InGaTe5 in I-4 by MS2 (remark: doubtful: it includes the strain energy of another functional's geometry) -> ΔE_mix vs. I4/m Ga2Te5 and I4/m In2Te5 4.921 meV/atom
Au6TeO6 in R-3 by r2SCAN-L -> density of states within about 0.4 eV of the Fermi energy 0.256 states/eV per atom
YHf2N3 (yttrium hafnium nitride) in P-3m1, +1% uniaxial deformation along [0001] by SevenNet-0 (machine-learned potential) -> average volume per atom 12.6 Å³ per atom
TiRhNi2 intermetallic in I4/mmm by DFT-LDA -> net spin moment 0.04 μ_B/atom
AgCu2In intermetallic in Ama2 by SCAN -> density of states within about 0.2 eV of the Fermi energy 0.307 states/eV per atom
TiPtAg intermetallic in I4mm by DFT-LDA -> average volume per atom 15.4 Å³ per atom
BaCd2S3 in Immm, on the lattice of BaSr2S3 by r2SCAN meta-GGA (remark: without LO-TO splitting) -> highest Γ-point phonon frequency 217 cm⁻¹
CuGePO in R3m by DFT-LDA (remark: doubtful: the gap is so narrow that the bands may be crossed or inverted) -> computed bandgap 0.03 eV
ordered Zr0.5Ti0.5Mn2 in F-43m by mBEEF (remark: doubtful) -> average volume per atom 13.8 Å³ per atom
CrIr2 in C2/m by HISS -> average volume per atom 13.9 Å³ per atom
AgInTe2 in R-3m, on the lattice of AgBiTe2 by r2SCAN meta-GGA (remark: doubtful) -> density of states within about 0.2 eV of the Fermi energy 0.496 states/eV per atom
Cr2InB2 (chromium indium boride) in Cmmm, +3% uniaxial deformation along [010] by SevenNet-l3i5 (machine-learned potential) -> average volume per atom 11.5 Å³ per atom
ZrV2Mo3 intermetallic in Cmmm, with the lattice vectors of TiV2Mo3 by HSE06 hybrid DFT -> density of states within about 0.2 eV of the Fermi energy 0.739 states/eV per atom
SrMg2Sn2 in I4/mmm by vdW-DF-cx -> density of states within about 0.2 eV of the Fermi energy 0.385 states/eV per atom, Hill-averaged shear modulus G_H 17.77 GPa, VRH Young's modulus 46.73 GPa, elastic modulus C11 74.27 GPa, elastic modulus C12 18.05 GPa, elastic modulus C13 30.02 GPa
ZrTe2 (zirconium telluride) in R-3m, +1% (0001) biaxial strain by rVV10 (remark: without LO-TO splitting) -> highest Γ-point phonon frequency 197 cm⁻¹
BaPdCuGa intermetallic in R3m, +3% (0001) biaxial strain by r2SCAN meta-GGA -> density of states within about 0.2 eV of the Fermi energy 0.552 states/eV per atom, ⟨v_F⟩ 5.361 10⁵ m/s, energy relative to the unstrained structure 20.12 meV/atom, mean in-plane stress (negative in compression) 4.441 GPa
Hf5ZrO3 (hafnium zirconium oxide) in P31m by HSE06 hybrid DFT -> formation energy from the elements -1.77 eV atom⁻¹
CuAu-I ordered In0.5Ga0.5As in P-4m2, +1% uniaxial deformation along [001] by PET-OMat-S+D3(BJ) (machine-learned potential) (remark: without LO-TO splitting) -> highest Γ-point phonon frequency 240 cm⁻¹
ordered LaAlTe0.5Se1.5 in Pm by optPBE-vdW -> CBM effective mass 0.88 mₑ
TaNb2Mo3 intermetallic in Amm2 by r2SCAN+SOC -> average volume per atom 16.7 Å³ per atom
ZrRh2Li intermetallic in P4/mmm, [110]–[001] shear strain: +3.6% by SOGGA11 -> density of states within about 0.2 eV of the Fermi energy 0.479 states/eV per atom, ⟨v_F⟩ 4.821 10⁵ m/s, energy relative to the unstrained structure 3.725 meV/atom, shear stress 2.217 GPa
LiInO2 (lithium indium oxide) in R-3m by MACE-MPA-0 (machine-learned potential) -> Hill-averaged shear modulus G_H 42.75 GPa, VRH Young's modulus 111.4 GPa, elastic modulus C11 219.6 GPa, elastic modulus C12 78.11 GPa, elastic modulus C13 34.90 GPa, elastic modulus C33 143.0 GPa
Na3In3Se2S4 in C2/m by HSE06 hybrid DFT -> computed bandgap 2.58 eV
W2Mo3N5 in P-6m2 by PET-MAD-S 1.6 (machine-learned potential) -> elastic modulus C44 69.43 GPa, ν_H 0.337, longitudinal sound speed in the polycrystalline material 6.096 km s⁻¹, aggregate shear-wave velocity V_S 3.026 km s⁻¹, Debye temperature from elastic constants 467.5 K
CrSeTe in P3m1 by v2-sregTM -> density of states within about 0.2 eV of the Fermi energy 0.499 states/eV per atom, ⟨v_F⟩ 4.773 10⁵ m/s, spin polarization around the Fermi energy 43.58 %, largest atomic spin magnetic moment 2.799 μ_B
Na2YScS4 in P-3m1 by PET-OMat-S (machine-learned potential) -> elastic modulus C44 13.86 GPa, ν_H 0.279, longitudinal sound speed in the polycrystalline material 5.271 km s⁻¹, aggregate shear-wave velocity V_S 2.918 km s⁻¹, Debye temperature from elastic constants 345.5 K
SrMg2PAs in Cm by DFT (PBEsol) -> direction-averaged optical dielectric constant 8.438, mean long-wavelength refractive index 2.905
SrHgSi (strontium mercury silicide) in P6_3/mmc, +0.8% uniaxial deformation along [0001] by DFT-LDA -> lowest optical phonon frequency at Γ (imaginary shown as negative) 39.85 cm⁻¹
La5TiIn2N2 in I4/mmm by DFT (PBEsol) -> K_0 79 GPa
Co2Si in P-62m by DFT (PBEsol) -> net spin moment 0.54 μ_B/atom
Pb3Sn2Se5 in Immm by r2SCAN meta-GGA -> formation energy from the elements -0.57 eV atom⁻¹
As2Se3 in Pnma by rVV10 -> average volume per atom 25.8 Å³ per atom; vs experimental value: As2Se3 (P21/c): volume = 25.62 Å³/atom (diffraction)